{"compound": "tetragonal CaIrCuSi2", "space_group": "#119", "method": "DFT-HSE06", "remark": "without LO-TO splitting", "highest-frequency Γ mode without LO–TO splitting [1/cm]": 408}
{"compound": "tetragonal Ca8Zn3Ag", "space_group": "#89", "method": "AM05", "enthalpy of formation [eV atom⁻¹]": -0.1}
{"compound": "Rb4AuI3", "space_group": "Cmmm", "method": "DFT-PBEsol", "Debye temperature Θ_D from the average sound velocity [K]": 104.1}
{"compound": "monoclinic CaThI4Br2", "space_group": "#5", "method": "HSE06+D3(BJ)", "calculated bandgap energy [eV]": 3.7}
{"compound": "tetragonal Ti2ZnGa", "space_group": "#123", "method": "DFT-PBEsol", "DOS near E_F (about ±0.2 eV) [states/eV per atom]": 0.878, "mean Fermi velocity ⟨v_F⟩ [10⁵ m/s]": 3.068, "Hill-averaged shear modulus G_H [GPa]": 61.62, "Young's modulus E in the Hill approximation [GPa]": 158.9, "elastic tensor component C11 [GPa]": 174.2, "elastic tensor component C12 [GPa]": 95.02}
{"compound": "wurtzite indium phosphide", "system": "-2.4% uniaxial deformation along [11-20]", "method": "DFT-r2SCAN", "elastic strain energy [meV per atom]": 4.452, "stress along the uniaxial loading direction (positive for tension) [GPa]": -2.324}
{"compound": "cubic NiPd2Zn", "space_group": "#225", "system": "same cell size and shape as NiAu2Zn", "method": "mBEEF", "magnetic moment per atom [μB per atom]": 0.2}
{"compound": "monoclinic YInGe2O7", "space_group": "#5", "system": "-2% isotropic strain within the (001) plane", "method": "mTASK", "calculated bandgap energy [eV]": 5.2}
{"compound": "SrCdSi", "space_group": "P63/mmc", "method": "DFT-HSE06", "enthalpy of formation [eV atom⁻¹]": -0.4}
{"compound": "orthorhombic ScIrGa2", "space_group": "#63", "system": "uniaxial ε_[010] = +3%, ε_⊥ = 0", "method": "DFT-PBEsol", "calculated bandgap energy [eV]": 0.0}
{"compound": "orthorhombic MgScGaS4", "space_group": "#74", "method": "DFT-r2SCAN", "remark": "without LO-TO splitting", "highest-frequency Γ mode without LO–TO splitting [1/cm]": 388}
{"compound": "tetragonal TiCu2Sn", "space_group": "#139", "method": "DFT-PBEsol", "enthalpy of formation [eV atom⁻¹]": -0.1}
{"compound": "monoclinic Ca2SnGeS4", "space_group": "#10", "method": "DFT-PBEsol", "lowest optical-branch frequency at the BZ center (negative for an imaginary mode) [1/cm]": -35.46}
{"compound": "tetragonal SrZrCo2", "space_group": "#123", "method": "PBEsol+DMFT", "calculated bandgap energy [eV]": 0.0}
{"compound": "cubic NaBaBi", "space_group": "#216", "method": "vdW-DF-C09", "elastic tensor component C44 [GPa]": 6.49, "isotropic Poisson ratio (VRH)": 0.342, "longitudinal sound velocity v_l (polycrystalline) [km/s]": 2.643, "polycrystalline transverse sound velocity [km/s]": 1.294, "Debye temperature Θ_D from the average sound velocity [K]": 124.9}
{"compound": "GeSiO4", "space_group": "P21/c", "method": "rigid-ion Morse (force field)", "volume [Å³ per atom]": 9}
{"compound": "cubic LaCu4Pd", "space_group": "#216", "method": "PET-MAD-S 1.6 (machine-learned potential)", "incompressibility [GPa]": 95}
{"compound": "tetragonal Ni2PdZn3", "space_group": "#123", "system": "same cell size and shape as Rh2PdZn3", "method": "DFT-PBEsol", "ρλ along the c-axis [10⁻¹⁶ Ω m²]": 9.796}
{"compound": "Ga2TeS", "space_group": "P63mc", "method": "r²SCAN+D3(BJ)", "volume [Å³ per atom]": 26}
{"compound": "tetragonal Na2InGaS4", "space_group": "#82", "method": "MACE-MPA-0 (machine-learned potential)", "enthalpy of formation [eV atom⁻¹]": -0.9}
{"compound": "monoclinic BiScS3", "space_group": "#11", "system": "same cell size and shape as BiInS3", "method": "PBE0", "calculated bandgap energy [eV]": 2.9}
{"compound": "MoMn2Pt", "space_group": "P4/mmm", "system": "on the lattice of CrMn2Pt", "method": "TM", "remark": "doubtful", "magnetic moment per atom [μB per atom]": 0.9}
{"compound": "BaLaZnIn3", "space_group": "P3m1", "method": "MACE-MPA-0 (machine-learned potential)", "Debye temperature Θ_D from the average sound velocity [K]": 185.3}
{"compound": "hexagonal MnAl5", "space_group": "#189", "system": "+1.5% isotropic strain within the (0001) plane", "method": "DFT-r2SCAN", "remark": "doubtful", "elastic strain energy [meV per atom]": 5.685}
{"compound": "monoclinic InGa3AlAs2Sb3", "space_group": "#8", "method": "PET-MAD-S 1.6 (machine-learned potential)", "remark": "without LO-TO splitting", "highest-frequency Γ mode without LO–TO splitting [1/cm]": 328}
{"compound": "tetragonal zircon bismuth vanadate", "method": "DFT-HSE06", "calculated bandgap energy [eV]": 3.7}
{"compound": "orthorhombic V2Ni2PtPd", "space_group": "#25", "method": "DFT-HSE06", "DOS near E_F (about ±0.4 eV) [states/eV per atom]": 0.583, "highest zone-center phonon frequency of the computed cell [1/cm]": 273.8, "energy of mixing ΔE_mix (reference states: V2Pt3Pd and V2Ni3Pd, both in space group Pmm2) [meV per atom]": -13.54}
{"compound": "hexagonal TiRuGe", "space_group": "#194", "method": "PET-OMAD-S (machine-learned potential)", "volume [Å³ per atom]": 14}
{"compound": "rhombohedral PtSe", "space_group": "#160", "system": "+2% isotropic strain within the (0001) plane", "method": "r²SCAN+SOC", "DOS near E_F (about ±0.2 eV) [states/eV per atom]": 0.459, "elastic strain energy [meV per atom]": 8.477, "half-trace of the in-plane stress tensor (compression negative) [GPa]": 3.384}
{"compound": "monoclinic sodium pentasulfide", "space_group": "#12", "method": "DFT-HSE06", "enthalpy of formation [eV atom⁻¹]": -0.4, "lab value": "Na2S5 (Pnma): formation enthalpy = -410 kJ/mol (powder, 298.15 K, experimental value quoted from the National Bureau of Standards tables)"}
{"compound": "hexagonal Nb4InC2Se", "space_group": "#187", "method": "SevenNet-l3i5 (machine-learned potential)", "lowest optical-branch frequency at the BZ center (negative for an imaginary mode) [1/cm]": 53.40}
{"compound": "InGeSbI6", "space_group": "P312", "method": "TPSSh", "calculated bandgap energy [eV]": 1.5}